DFT results

Crystal	Space group	System	Method	Result	measured
ZrMoWO8	Cm	+0.75% uniaxial strain along [010]	DFT-PBEsol	calculated min. direct gap 2.806 eV	-
Cs2GeI4	I4/mmm	-	GW (G0W0@HSE06)	calculated min. direct gap 1.762 eV	-
CdPb2Sn3Te5Se	Cm	on the lattice of MgPb2Sn3Te5Se	DFT-r2SCAN	calculated min. direct gap 0.839 eV	-
In3ScO6	R-3	sheared by +3.6% between the [11-20] and [0001] axes	DFT-HSE06	calculated min. direct gap 3.612 eV	-
Sc2In2Al3N7	Cm	-	DFT-HSE06	calculated min. direct gap 3.446 eV	-
ordered Hf0.5Ti1.5SiC3	P3m1	+1.6% strain applied along the [11-20] axis	DFT-HSE06	calculated min. direct gap 1.463 eV	-
Ge2Zn2S3Te	Cm	on the lattice of Ge2Sn2S3Te	DFT-HSE06	calculated min. direct gap 1.372 eV	-
BaTiO3	P63/mmc	-	DFT-r2SCAN	calculated min. direct gap 2.097 eV	BaTiO3 (tetragonal, P4mm): smallest direct gap 3.13 eV (single crystal, 298 K, from k^2 extrapolation, optical absorption edge)
CN2OSe2	P212121	at 2 GPa	HSE06+D3(BJ)	calculated min. direct gap 1.777 eV	-
GaVO4	I4_1/amd	-	N12-SX	calculated min. direct gap 4.934 eV; median optical excitation energy 7.858 eV	-
HgGa2S2Se2	P1	-	HSE03	calculated min. direct gap 1.998 eV; harmonic mean of the directional hole effective masses 0.398 m_0	-
ZrSe2	R-3m	on the lattice of SnSe2	HSEsol	calculated min. direct gap 1.815 eV	unstrained ZrSe2 (P-3m1): smallest direct gap 1.61 eV